DFT results

a (110)-oriented ordered W$_{0.5}$Mo$_{0.5}$GeSi surface (P4/mmm) (film 6.9 angstroms in thickness) was studied in HSE12s+SOC, where its theoretical band gap equals 0.00 eV. The (10-10) surface of LaRhSn (P-62m) (6.4 Å film) was studied in HSE06 (remark: doubtful: it includes the strain energy of another functional's geometry), where its surface formation energy equals 1.08 J/m^2. Within HSE06, substitutional yttrium on the strontium site (YSr) in SrPtAs (I4$_{1}$md) (1 out of 10) (remark: doubtful: it includes the strain energy of another functional's geometry) is found to have an energy of substitution of -0.85 eV. Substitutional zirconium on the iron site (ZrFe) in rhombohedral bismuth iron oxide (R3c) (1 out of 8) was studied in PBEsol, where its energy of substitution equals -5.12 eV. Within MACE-MPA-0+D3(BJ) (machine-learned potential), Bi3Sb9Se10Cl2Te6 (P1) (close pair) is found to have a binding energy E$_{b}$ of the defect pair (negative for attraction) of -0.199 eV. Substitutional potassium on the strontium site (KSr) (12-fold site) in strontium pyrotantalate (Cmcm) (1 out of 8) was studied in r2SCAN, where its cell parameter a equals 3.966 Å, its unit-cell edge length b equals 27.27 Å, its c equals 5.698 Å, its ⟨d$_{NN}$⟩ (dopant site, 12-fold coordination) equals 2.827 Å and its volume change per atom equals -0.019 %. a (110)-oriented SrCaSn surface (F-43m) (film 10.9 angstroms in thickness) was studied in HSE06, where its surface formation energy equals 0.57 J/m^2. Within r2SCAN, a neutral gold antisite on the nickel site (AuNi) (site 2 of 3) in Ni$_{3}$Au$_{3}$InSn$_{5}$ (P3m1) (36 atoms per supercell) is found to have a near-Fermi-level density of states (DOS, window half-width ≈ 0.4 eV) of 0.407 states/eV per atom. Within HSEsol, Sc$_{4}$Pd$_{2}$CuIn (R-3m) is found to have a near-Fermi-level density of states (DOS, window half-width ≈ 0.4 eV) of 0.502 states/eV per atom. A 2D sheet of ordered Zr$_{0.25}$Ti$_{0.75}$Te$_{2}$ was studied in r2SCAN, where its cell parameter a equals 7.702 Å and its out-of-plane distance between the outermost atoms equals 3.472 Å. A neutral N vacancy (next to 1 Al and 3 Nb) in Nb3AlC2N2 (P3m1) (32-atom cell) was studied in SCAN, where its near-Fermi-level density of states (DOS, window half-width ≈ 0.4 eV) equals 0.384 states/eV per atom. Within HISS+SOC, TiTa2Nb2C4 (Cm) (remark: doubtful: it includes the strain energy of another functional's geometry) is found to have an E$_{mix}$ (ref. TiNb$_{4}$C$_{4}$ and TiTa$_{4}$C$_{4}$, both I4/m) of -1.834 meV atom⁻¹. Within r2SCAN, a (110)-oriented Co$_{3}$CuAl$_{2}$ surface (P4mm) (film 5.9 angstroms in thickness) is found to have a surface formation energy of 1.75 J/m^2. Within N12, Hf3Pd3BiSb2 (P-62m) is found to have an enthalpy of formation of -0.58 eV per atom. Within rev-vdW-DF2, Hf$_{3}$Zr$_{2}$Mn (Cmmm) (remark: doubtful: it includes the strain energy of another functional's geometry) is found to have an enthalpy of formation of -0.06 eV per atom. Substitutional barium on the strontium site (BaSr) in Sr$_{2}$Pd$_{4}$GeAs$_{3}$ (C222) (1 out of 6) was studied in r2SCAN, where its near-Fermi-level density of states (DOS, window half-width ≈ 0.4 eV) equals 0.495 states/eV per atom. Within HSE06, a (001)-oriented TbNiAl$_{2}$ surface (Cmcm) (film 3.4 angstroms in thickness) is found to have a near-Fermi-level density of states (DOS, window half-width ≈ 0.2 eV) of 0.488 states/eV per atom, a spin polarization around the Fermi energy of 34.86 % and a max. atomic spin moment m$_{s}$ of 6.069 μB. a (100)-oriented Cs$_{5}$AuBr$_{4}$ surface (I4/mmm) (film 10.2 angstroms in thickness) was studied in r2SCAN, where its CBM depth below vacuum equals 1.39 eV. Within PBEsol, the neutral tin vacancy (VSn) (site 1 of 3) in Ba$_{2}$Pd$_{3}$AuSn$_{4}$ (P-4m2) (30-atom simulation cell, with respect to the elemental phases) is found to have a formation energy of 2.10 eV. Within r²SCAN+rVV10, a (11-20)-oriented MgZr$_{2}$N surface (R3m) (film 6.5 angstroms in thickness) is found to have a work function of 3.09 eV. Within PET-MAD-S 1.6 (machine-learned potential), a (0001)-oriented RhAl$_{3}$ surface (P6$_{3}$/mmc) (film 15.5 angstroms in thickness) is found to have a surface formation energy of 1.61 J/m^2. CsAlTe$_{2}$ (C2/c) was studied in HSE06, where its cell parameter a equals 8.453 Å, its unit-cell edge length b equals 13.45 Å, its c equals 6.574 Å, its crystal density equals 4.021 g/cc, its average nearest-neighbour interatomic distance equals 2.978 Å and its interaxial angle β in the conventional cell equals 113.5 deg. Within DD-RSH-CAM, NaAuSe$_{2}$ (P2$_{1}$/c) is found to have a theoretical maximum gap around the Fermi energy of 1.698 eV and a theoretical ε(lowest unoccupied) − ε(highest occupied) of 1.698 eV. Within r2SCAN, a (100)-oriented ordered Ta$_{0.5}$Nb$_{1.5}$TiC$_{3}$ surface (C2/m) (film 9.3 angstroms in thickness) is found to have a work function of 3.79 eV. Within MACE-MPA-0 (machine-learned potential), K$_{3}$Mg$_{2}$ZnAs$_{3}$O$_{12}$ (C2) is found to have an enthalpy of formation of -1.95 eV per atom. a (110)-oriented Fe$_{5}$CoPt$_{4}$ surface (Pmmm) (film 8.6 angstroms in thickness) was studied in optB88-vdW, where its near-Fermi-level density of states (DOS, window half-width ≈ 0.2 eV) equals 0.942 states/eV per atom, its spin polarization around the Fermi energy equals -58.93 % and its max. atomic spin moment m$_{s}$ equals 3.057 μB. The neutral indium vacancy (VIn) (site 2 of 2) in In$_{2}$Al$_{5}$P$_{4}$As$_{3}$ (R3m) (42 atoms per supercell) was studied in MS1 (remark: doubtful), where its M$_{tot}$ per cell equals 0.996 μB. Within PBEsol, a neutral nitrogen interstitial ($\mathrm{N_{i}}$) in Sr$_{5}$Cu$_{2}$O$_{8}$ (I4/mmm) (45 atoms per supercell) (remark: doubtful: the moment doesn't fit the electron count, so bands are partly filled on this k-mesh) is found to have a M$_{tot}$ per cell of 0.747 μB and a max. atomic spin moment m$_{s}$ of 0.270 μB. anhydrous magnesium sulfate (F-43m) was studied in SCAN0, where its median optical excitation energy equals 16.48 eV. a (001)-oriented Ni$_{4}$ZnO$_{5}$ surface (Immm) (film 21.9 angstroms in thickness) was studied in HSE06 (remark: not the ground state), where its CBM depth below vacuum equals 3.22 eV. cesium tribromocuprate(II) (C222$_{1}$) was studied in HSE06 (remark: doubtful: a missing or small moment may come from starting with too little spin, or none), where its theoretical maximum gap around the Fermi energy equals 3.423 eV and its theoretical ε(lowest unoccupied) − ε(highest occupied) equals 0.558 eV. Experimentally, it has a band gap of 1.8 eV (orthorhombic, face-sharing octahedral dimers, powder, 300 K, diffuse reflectance UV-Vis). Substitutional lead on the silicon site (PbSi) in Sr$_{5}$Ge$_{2}$Si (I4/mcm) (1 out of 4) was studied in HSE03, where its near-Fermi-level density of states (DOS, window half-width ≈ 0.4 eV) equals 0.397 states/eV per atom.